DFT results

1. rock-salt BaS (space group Fm-3m), +2% uniaxial strain along [110]: PBEsol mean atomic volume 32.2 Å^3/atom; vs measured: unstrained BaS (Fm-3m): volume 32.58 Å³/atom (diffraction)
2. Sr3Nb2O8 (space group R-3m): r2SCAN mean atomic volume 15.7 Å^3/atom
3. HfTiO4 (space group P21), biaxially strained by -1.6% in the (001) plane: PBEsol mean atomic volume 10.3 Å^3/atom
4. KCuH2O2 (space group C2): PBEsol mean atomic volume 13.9 Å^3/atom
5. Zn3InScO6 (space group R3m), +1% uniaxial strain along [11-20]: PBEsol mean atomic volume 12.5 Å^3/atom
6. MoVS4 (space group P-6m2), -1% uniaxial strain along [1-100]: rev-vdW-DF2 mean atomic volume 17.3 Å^3/atom
7. PbO (space group Fm-3m): PBEsol mean atomic volume 17.4 Å^3/atom; vs measured: PbO (P4/nmm): volume 19.88 Å³/atom (300 K, diffraction)
8. MnCoPtPd (space group Pmm2), uniaxially strained by -0.5% along [100]: PBE mean atomic volume 13.9 Å^3/atom
9. GaAlSb2 (space group P-4m2), biaxially strained by -2% in the (001) plane: RPBE mean atomic volume 30.6 Å^3/atom
10. Bi4AsO4Br (space group C2/m), uniaxially strained by -3% along [100]: PBE mean atomic volume 19.7 Å^3/atom
11. Ru9Rh (space group P-6m2), biaxially strained by -1% in the (0001) plane: SevenNet-0 (machine-learned potential) mean atomic volume 13.9 Å^3/atom
12. Sn2GeSeTe2 (space group P3m1): PBEsol mean atomic volume 27.8 Å^3/atom
13. In3Sb (space group Pmm2), biaxially strained by -2.4% in the (100) plane: r2SCAN mean atomic volume 26.8 Å^3/atom
14. LiBaBi (space group P-62m), uniaxially strained by -1% along [0001]: PBE+D3(BJ) mean atomic volume 32.4 Å^3/atom
15. MoSi2-type Au2Al (space group I4/mmm), at 12 GPa: PBEsol mean atomic volume 15.1 Å^3/atom
16. CdO (space group Fm-3m): LDA mean atomic volume 12.6 Å^3/atom; vs measured: volume 12.95 Å³/atom (diffraction)
17. LaNiBN (space group P4/nmm), biaxially strained by +3% in the (100) plane: PBE mean atomic volume 13.5 Å^3/atom; vs measured: unstrained LaNiBN (P4/nmm): volume 13.29 Å³/atom (diffraction)
18. Nb2Co3Ag (space group R-3m), -1% uniaxial strain along [1-100]: PBE mean atomic volume 14.2 Å^3/atom
19. hcp Cd: PBE mean atomic volume 23.0 Å^3/atom; vs measured: volume 21.59 Å³/atom (diffraction)
20. MnS (space group R-3m), biaxially strained by -1.5% in the (0001) plane: PET-OMat-S (machine-learned potential) mean atomic volume 15.1 Å^3/atom; vs measured: unstrained MnS (F-43m): volume 21.95 Å³/atom (diffraction)
21. HfSn3O8 (space group P-42m): SCAN mean atomic volume 11.2 Å^3/atom
22. GeSi3C4 (space group P3m1): PET-OMAD-S (machine-learned potential) mean atomic volume 10.7 Å^3/atom
23. MnFeCo (space group I4mm): PBEsol mean atomic volume 11.1 Å^3/atom
24. MgZnO2 (space group R3m), uniaxially strained by -1.2% along [11-20]: rigid-ion Morse (force field) mean atomic volume 11.8 Å^3/atom